[PET-OMAD-S (machine-learned potential)] HfO2 (P42/nmc), -3% biaxial strain in the (110) plane: volume = 10.3 Å³/atom; vs expt.: unstrained HfO2 (P21/c): volume = 11.53 Å³/atom (diffraction)
[DFT (PBEsol)] B4P2AsSb (Amm2), at a pressure of 10 GPa: volume = 12.7 Å³/atom
[r2SCAN+D3(BJ)] NbVAu8 (Cmmm): volume = 16.9 Å³/atom
[DFT (r2SCAN)] In5As4Sb (I-4m2): volume = 29.8 Å³/atom
[hybrid DFT (HSE06)] AuCu2SbS4 (I-42m), -2% uniaxial strain along [001]: volume = 20.8 Å³/atom
[DFT (PBEsol)] barium hexafluorostannate (BaSnF6) (Fm-3m), (001) in-plane biaxial strain of -1.6%: volume = 22.7 Å³/atom
[rVV10] boron monophosphide (BP) (P-6m2), uniaxially strained by -3% along [1-100]: volume = 16.2 Å³/atom; vs expt.: unstrained BP (F-43m): volume = 11.68 Å³/atom (diffraction)
[hybrid DFT (HSE06)] K2AgAs (Cmcm): volume = 30.4 Å³/atom; vs expt.: K2AgAs (C2221): volume = 29.86 Å³/atom (diffraction)
[DFT (r2SCAN)] TiNbSnC (P-3m1): volume = 15.4 Å³/atom
[hybrid DFT (HSE06)] Fe2CoGe (P4/mmm), (100) in-plane biaxial strain of +1%: volume = 13.0 Å³/atom
[GFN1-xTB (tight binding)] Ga3AlN4 (I-42m), -1.5% uniaxial strain along [001]: volume = 12.7 Å³/atom
[optB88-vdW] epsilon-molybdic oxide: volume = 12.6 Å³/atom; vs expt.: MoO3 (Pnma): volume = 12.69 Å³/atom (diffraction)
[hybrid DFT (HSE06)] In2B2PSb3 (R3m): volume = 23.6 Å³/atom
[PBEsol+D3(BJ)] In3AlAs2SbP (Cm): volume = 26.7 Å³/atom
[PET-OMAD-S+D3(BJ) (machine-learned potential)] RbNa2SbSeS3 (Cm): volume = 24.8 Å³/atom
[PET-MAD-S 1.6 (machine-learned potential)] chalcopyrite zinc silicon nitride, (110) in-plane biaxial strain of +1%: volume = 10.4 Å³/atom